Calculations on PtGe3Se3Te (P4/mmm, #123) (-2% uniaxial strain along [110]) with PET-OMAD-S (machine-learned potential) yield a mean atomic volume of 20.9 Å^3/atom. With PBE, we obtain for NaLiNb2O6 (R3, #146) a computed minimum vertical band gap of 3.272 eV. In the lab, unstrained BaMnGe (P4/nmm) shows an ordered moment of 3.7 μB (for Mn, by neutron diffraction). Calculations on BaMnGe (P4/nmm, #129) (-2.4% biaxial strain in the (001) plane, other dimensions held) with PBE yield an electronic DOS in a window of about ±0.2 eV centered on the Fermi energy of 0.579 states/eV per atom, a largest local spin magnetic moment μ_spin of 3.323 μ_B, an E_strained − E_unstrained of 7.117 meV atom⁻¹ and a mean in-plane stress σ_∥ (positive = tensile) of -1.530 GPa. With HSE06@PBE, we obtain for SnGeSe4 (I-4) (+1.5% biaxial strain in the (001) plane) a computed minimum vertical band gap of 2.212 eV. With GW (G₀W₀@PBE), we obtain for Al4As3Sb (R3m, #160) (at 8 GPa) a computed bandgap of 1.08 eV. With PBEsol, we obtain for CrGe2Se3 (Immm, #71) a mass per unit volume of 5.952 g cm⁻³, an average nearest-neighbor distance ⟨d_NN⟩ of 2.672 Å, a unit-cell edge length a of 3.849 Å, a unit cell dimension b of 5.456 Å, a c-axis length of 11.54 Å and a Cr-site bond length averaged over the 6 nearest neighbours of 2.654 Å. With PBE, we obtain for Bi3AsO7 (P-1, #2) (+1% biaxial strain in the (001) plane) (remark: doubtful) a hole effective mass (harmonic mean over directions) of 1.847 m_0. With PBE, we obtain for AuFeMn2O6 (R3, #146) an electronic DOS in a window of about ±0.2 eV centered on the Fermi energy of 0.324 states/eV per atom, a spin polarization P close to the Fermi level of 99.94 % and a largest local spin magnetic moment μ_spin of 3.421 μ_B. Calculations on SnGeSi14 (P-42m, #111) with PET-OMat-S (machine-learned potential) yield a mean atomic volume of 21.4 Å^3/atom. In the lab, CdO (Fm-3m) shows a Debye temperature of 415 K (cubic). With LDA, we obtain for CdO (Fm-3m, #225) a longitudinal wave velocity of the polycrystalline aggregate of 5.202 km/s, a speed of sound (shear waves, polycrystal) of 2.423 km/s and a Debye temperature from elastic constants of 349.0 K. As measured, LaMnO3 (Pnma) has a volume of 12.14 Å³/atom (diffraction). With PET-OMat-S (machine-learned potential), we obtain for LaMnO3 (R-3, #148) (remark: not the ground state) a mean atomic volume of 12.4 Å^3/atom. With LDA, we obtain for SnGeSi3 (Cm) (remark: doubtful: it includes the strain energy of another functional's geometry) a formation energy per atom of 0.09 eV/atom. When CdSe (P63mc) is measured, the volume is 28.05 Å³/atom (diffraction). With PET-MAD-S 1.6 (machine-learned potential), we obtain for CdSe (P63/mmc) a mean atomic volume of 23.2 Å^3/atom. Calculations on Li4C2PN3 (Amm2) with PET-OMAD-S (machine-learned potential) yield a mean atomic volume of 14.4 Å^3/atom. Calculations on NbC (P63/mmc, #194) with PBEsol yield a frequency of the lowest Γ-point optical mode (negative values denote imaginary frequencies) of 241.6 cm⁻¹. Calculations on MgZnSnGeO6 (R3, #146) (at 4 GPa) with RPBE yield an electron effective mass of 0.27 m_0. Calculations on NiCu2 (Fm-3m) (on the lattice of NiPt2) with LDA (remark: without LO-TO splitting) yield a highest phonon wavenumber at q = 0 (without LO–TO splitting) of 204 cm⁻¹. With optB88-vdW, we obtain for WMoSe2Te2 (P3m1, #156) (at 0.5 GPa) a hole effective mass (harmonic mean over directions) of 0.918 m_0. With r2SCAN, we obtain for AgCu2FeF7 (C2/c, #15) a largest local spin magnetic moment μ_spin of 3.790 μ_B. Calculations on PtTl4 (Im-3m) (at 1 GPa) with PBEsol yield a mean atomic volume of 27.5 Å^3/atom. Measurements on Ta (Im-3m) find a plasma energy of 6.2 eV. Calculations on Ta (Im-3m, #229) with r2SCAN yield an electronic DOS in a window of about ±0.2 eV centered on the Fermi energy of 1.256 states/eV per atom, an avg. Fermi velocity v_F of 6.175 10⁵ m/s, a Drude plasma energy ħω_p averaged over directions of 8.844 eV and a product of resistivity and electron mean free path, averaged over directions of 4.335 10⁻¹⁶ Ω m². When SiC (P63mc) is measured, the volume is 10.36 Å³/atom (6-layer polytype, diffraction). With PBEsol, we obtain for 6H-SiC a mean atomic volume of 10.3 Å^3/atom. Calculations on HfB (Fm-3m, #225) (on the lattice of HfC) with PBEsol yield a bulk modulus K of 280 GPa. Calculations on PtNi3Al4 (Pm, #6) with r2SCAN+rVV10 yield a formation energy per atom of -0.68 eV/atom. Calculations on BaMnC2O6 (R-3c, #167) with PBE+U yield a largest local spin magnetic moment μ_spin of 4.650 μ_B. With LDA, we obtain for HfZrS4 (P-3m1, #164) (-0.8% uniaxial strain along [1-100]) (remark: doubtful) an electron effective mass of 0.52 m_0. Measurements on BN (hexagonal layered, P63/mmc) find a smallest direct gap of 6.36 eV (film, 300 K, photocurrent excitation spectroscopy). Calculations on wurtzite BN with HSEsol yield a computed minimum vertical band gap of 9.902 eV. In the lab, unstrained ZnO (zinc blende, F-43m) shows a band gap of 3.27 eV. With HSE06, we obtain for ZnO (F-43m, #216) (-1% biaxial strain in the (111) plane) a computed bandgap of 2.31 eV. Calculations on In4SeS3 (P3m1, #156) with PBE+D3(BJ) yield a mean atomic volume of 27.1 Å^3/atom. Calculations on TiMo (Cmmm, #65) (+2.4% shear strain between [100] and [010]) with PET-MAD-S 1.6 (machine-learned potential) (remark: without LO-TO splitting) yield a highest phonon wavenumber at q = 0 (without LO–TO splitting) of 235 cm⁻¹. Calculations on In3GaTe2Se2 (P3m1) with PBE+D3(BJ) yield a mean atomic volume of 31.1 Å^3/atom. Calculations on AgGaOS (R3m, #160) with LDA (remark: doubtful: it includes the strain energy of another functional's geometry) yield a formation energy per atom of -0.75 eV/atom.